DFT results

PBEsol gives a neutral In vacancy (site 1 of 2) in Mg7In4Sn [P-3m1] (48-atom cell) a density of states within about 0.4 eV of the Fermi level of 0.376 states/eV per atom.

EV93 predicts that CsYbCoS3 [Cmcm] (remark: 4f moments left out) has a density of states within about 0.4 eV of the Fermi level of 0.573 states/eV per atom, a spin polarisation near the Fermi level of -5.12 % and a largest spin moment on one atom of 0.877 μB.

LAK predicts that a neutral Zr vacancy in HfZrZn4 [F-43m] (24-atom cell) has a density of states within about 0.4 eV of the Fermi level of 0.698 states/eV per atom.

rev-vdW-DF2 predicts that a neutral N interstitial in PdCu4Sb [F-43m] (24-atom cell) has a density of states within about 0.4 eV of the Fermi level of 0.326 states/eV per atom.

vdW-DF2 predicts that Ca on the Sr site (site 1 of 2) in trigonal lithium strontium ruthenium oxide (LiSr3Ru2O9) [No. 147] (sublattice concentration 1/9) has a density of states within about 0.4 eV of the Fermi level of 0.607 states/eV per atom.

HISS gives VMnGaC [P-3m1] a density of states within about 0.4 eV of the Fermi level of 0.242 states/eV per atom, a spin polarisation near the Fermi level of 8.19 % and a largest spin moment on one atom of 3.043 μB.

r2SCAN gives a neutral Nb interstitial in Nb8AsP7 [Amm2] (32-atom cell) a density of states within about 0.4 eV of the Fermi level of 0.332 states/eV per atom.

HSE06 gives a neutral native In interstitial in trigonal Ag1 Au1 In3 Pt1 Y3 [No. 143] (27-atom simulation cell) a density of states within about 0.4 eV of the Fermi level of 0.268 states/eV per atom.

r2SCAN predicts that Sn on the vanadium site in paramontroseite VO2 [No. 62] (sublattice concentration 1/8) has a density of states within about 0.4 eV of the Fermi level of 0.372 states/eV per atom, a spin polarisation near the Fermi level of 99.51 %, a net spin moment of the cell of 7 μB and a largest spin moment on one atom of 1.101 μB.

HSE06 predicts that neutral interstitial N in tetragonal Ca2MnPt4Ga3 intermetallic [No. 115] (30-atom simulation cell) has a density of states within about 0.4 eV of the Fermi level of 0.298 states/eV per atom, a spin polarisation near the Fermi level of 6.35 % and a net spin moment of the cell of 12.95 μB.

PBEsol gives Ru substituting for Fe in FeIr2 [P-3m1] (1 in 9) a density of states within about 0.4 eV of the Fermi level of 1.064 states/eV per atom, a spin polarisation near the Fermi level of -0.06 %, a net spin moment of the cell of 17.09 μB and a largest spin moment on one atom of 2.390 μB.

r2SCAN gives Si on the Ge site (12-fold site) in rhombohedral lanthanum germanide (LaGe3) [No. 166] (with 2.78% silicon) (remark: doubtful) a density of states within about 0.4 eV of the Fermi level of 0.454 states/eV per atom.

r2SCAN gives Sn substituting for Al (15-fold site) in Ir2Al8Ge [C2/m] (4.17% Sn) a density of states within about 0.4 eV of the Fermi level of 0.212 states/eV per atom.

PBEsol predicts that trigonal ordered Ta0.75Nb0.25W2 [No. 156] has a density of states within about 0.4 eV of the Fermi level of 0.485 states/eV per atom.

TM gives MoRh2Zn [P4/mmm] a density of states within about 0.4 eV of the Fermi level of 0.602 states/eV per atom.

HSE06 gives the neutral Cu vacancy in hexagonal lanthanum palladium copper germanide (La2PdCuGe2) [No. 187] (24-atom simulation cell) a density of states within about 0.4 eV of the Fermi level of 0.391 states/eV per atom.

r2SCAN predicts that a neutral Pd vacancy in ZrPdIn5 [P4/mmm] (28-atom cell) has a density of states within about 0.4 eV of the Fermi level of 0.441 states/eV per atom.

r²SCAN+D3(BJ) predicts that a neutral Al-on-Ag antisite (next to 6 Ag, 1 Al and 7 Mg) in rhombohedral Mg3Ag4Al intermetallic [No. 166] (32-atom simulation cell) has a density of states within about 0.4 eV of the Fermi level of 0.236 states/eV per atom.

optB88-vdW predicts that monoclinic CaFe4Al8 intermetallic [No. 12] has a density of states within about 0.4 eV of the Fermi level of 0.627 states/eV per atom, a spin polarisation near the Fermi level of -22.50 % and a largest spin moment on one atom of 1.338 μB. Experiment gives CaFe4Al8 (I4/mmm) an ordered moment of 0.714 μB (for Fe, 4 K, neutron powder diffraction).

HSE12s gives Cr on the Ge site in hexagonal yttrium germanide (Y5Ge3) [No. 193] (sublattice concentration 1/12) a density of states within about 0.4 eV of the Fermi level of 0.503 states/eV per atom, a spin polarisation near the Fermi level of -7.28 % and a largest spin moment on one atom of 4.414 μB.

MS-B86bl predicts that Ta2MoCo5 [Pmmm] has a density of states within about 0.4 eV of the Fermi level of 0.887 states/eV per atom.

r²SCAN+rVV10 predicts that Cu on the Fe site in orthorhombic Fe2Co3Pt3 intermetallic [No. 47] (sublattice concentration 1/8) has a density of states within about 0.4 eV of the Fermi level of 0.656 states/eV per atom, a spin polarisation near the Fermi level of -59.43 %, a net spin moment of the cell of 49.98 μB and a largest spin moment on one atom of 3.301 μB.

r²SCAN+SOC predicts that Ga substituting for Ge in BaSrPtGe [R3m] (1 in 7) has a density of states within about 0.4 eV of the Fermi level of 0.739 states/eV per atom.

r2SCAN gives tetragonal Sc4RuCo3 intermetallic [No. 123] (remark: doubtful) a density of states within about 0.4 eV of the Fermi level of 0.484 states/eV per atom.